First-principles data

When rock-salt MgS (space group Fm-3m, no. 225) is calculated with DFT (r2SCAN), the V/N is 18 Å^3/atom. Measurements on it find a volume of 17.61 Å³/atom (diffraction).

We ran DFT (r2SCAN) on ZrRuSi (space group F-43m, no. 216) and found that its V/N is 18 Å^3/atom. When ZrRuSi (P-62m) is measured, the volume is 15.78 Å³/atom (diffraction).

When GaBP2 (space group R3m, no. 160) (applied [0001]–[1-100] shear of +5.4%) is calculated with optB88-vdW, the calculated minimum direct band gap is 1.229 eV.

We ran DFT-PBEsol on hexagonal PdTe and found that its lowest zone-center optical phonon frequency (negative if imaginary) is 77.98 1/cm, its phonon contribution to the basal-plane electrical resistivity at 300 K is 25.25 micro-ohm cm, its 300 K lattice-scattering resistivity along c is 16.84 micro-ohm cm, its electron-phonon coupling parameter is 0.640 and its electronic mean free path ℓ at 300 K is 5.598 nm. Measurements on it find a resistivity of 61.7 μΩ cm (NiAs-type hexagonal, single crystal, 300 K, four-probe resistivity) and an electron–phonon coupling constant of 0.7 (polycrystal, by McMillan's formula, McMillan formula from Tc and a Debye temperature of 200 K).

When AgCu2Ge (space group Fm-3m, no. 225) is calculated with PET-OMat-S (machine-learned potential) (remark: without LO-TO splitting), the maximum zone-center phonon frequency (no LO-TO splitting) is 165 1/cm.

We ran PET-OMAD-S (machine-learned potential) on rock-salt InN (space group Fm-3m, no. 225) and found that its ν_H is 0.257, its aggregate compressional wave velocity V_P is 5.988 km/s, its polycrystalline shear wave velocity is 3.424 km/s and its elastic Debye temperature θ_D is 487.1 K. In the lab, InN (wurtzite, P63mc) shows a Debye temperature of 660 K (calorimetric, calorimetry).

When zinc-blende GaP (space group F-43m) (at 2 GPa) is calculated with PET-OMAD-S (machine-learned potential), the incompressibility is 87 GPa. In experiments on GaP (zincblende, F-43m) at ambient pressure, the bulk modulus is 88.7 GPa.

When Ge2SiC (space group P-4m2, no. 115) ((001)-plane biaxial strain: -3%) is calculated with DFT-PBEsol, the V/N is 16 Å^3/atom.

We ran DFT-PBEsol on CsO (space group Immm, no. 71) and found that its V/N is 25 Å^3/atom. Measurements on CsO (Immm) find a volume of 26.11 Å³/atom (diffraction).

When LiAu2Al (space group Fm-3m, no. 225) is calculated with PET-OMAD-S (machine-learned potential), the VRH shear modulus G is 36.05 GPa, the E_Hill is 96.82 GPa, the elastic stiffness coefficient c11 is 124.5 GPa, the elastic stiffness coefficient c12 is 91.82 GPa, the elastic stiffness coefficient c44 is 60.75 GPa and the ν_H is 0.343.

We ran DFT-PBE on cubic perovskite CsCaF3 (space group Pm-3m, no. 221) and found that its incompressibility is 47 GPa. Experimentally, CsCaF3 (Pm-3m) has a bulk modulus of 50.9 GPa (from measured elastic constants).

When K2Te (space group Fm-3m, no. 225) ((001)-plane biaxial strain: -2%) is calculated with GW (G0W0@PBEsol), the calculated minimum direct band gap is 3.768 eV.

When bct In is calculated with DFT-PBEsol, the incompressibility is 44 GPa. In the lab, it shows a bulk modulus of 39.23 GPa (298 K).

We ran DFT (LDA) on B2 ScAu and found that its density of states within about 0.2 eV of the Fermi energy is 0.776 states/eV per atom and its ⟨v_F⟩ is 5.170 10⁵ m/s.

We ran DFT-PBE on B19 MoIr and found that its density of states within about 0.2 eV of the Fermi energy is 0.698 states/eV per atom and its ⟨v_F⟩ is 5.563 10⁵ m/s.

We ran HSE06@PBE on antifluorite Na2Te (-2% uniaxial deformation along [001]) and found that its calculated minimum direct band gap is 2.813 eV.

We ran DFT-PBEsol on B3 AlAs (pressurized to 6 GPa) and found that its elastic stiffness coefficient c44 is 52.91 GPa, its ν_H is 0.321, its aggregate compressional wave velocity V_P is 6.133 km/s, its polycrystalline shear wave velocity is 3.149 km/s and its elastic Debye temperature θ_D is 378.7 K. In experiments on AlAs (F-43m) at ambient pressure, the Poisson's ratio is 0.27 and the longitudinal speed of sound is 5.7 km/s (approximate, derived from GaAs/AlAs superlattice line frequencies with elastic model, along growth axis, Raman folded acoustic phonons). In experiments on AlAs (cubic, F-43m) at ambient pressure, the Debye temperature is 417 K (300 K). In experiments on AlAs (zincblende, F-43m) at ambient pressure, the C44 is 57 GPa (298 K).

We ran DFT-PBEsol on Hf2TaNbC4 (space group P4/mmm) and found that its E_form is -0.8 eV/atom.

When In3AlAs4 (space group P-4m2) is calculated with DFT-PBEsol, the elastic stiffness coefficient c44 is 37.82 GPa, the ν_H is 0.290, the theoretical Vickers hardness (H_v, empirical model) is 4.322 GPa, the aggregate compressional wave velocity V_P is 4.315 km/s, the polycrystalline shear wave velocity is 2.345 km/s and the elastic Debye temperature θ_D is 260.4 K.

We ran WC on B4PAsSb2 (space group I-42m) and found that its m_e* is 0.29 mₑ.

When WNb (space group Pm-3m, no. 221) is calculated with revPBE, the density of states within about 0.2 eV of the Fermi energy is 0.651 states/eV per atom.

We ran DFT-PBEsol on IrPtNiAl3 (space group P4mm) and found that its lattice parameter along the a axis is 2.933 angstrom, its unit cell dimension c is 9.169 angstrom, its ρ_calc is 11.09 g/cm³ and its mean distance to the closest neighbouring atom is 2.548 angstrom.

When Zr2VCN2 (space group P-3m1, no. 164) is calculated with DFT-PBEsol (remark: doubtful), the E_form is -1.3 eV/atom.

When hexagonal La2O3 (space group P-3m1) (-2.4% uniaxial strain along [0001]) is calculated with DFT-PBEsol, the mean lateral strain ε_lat is 0.624 %.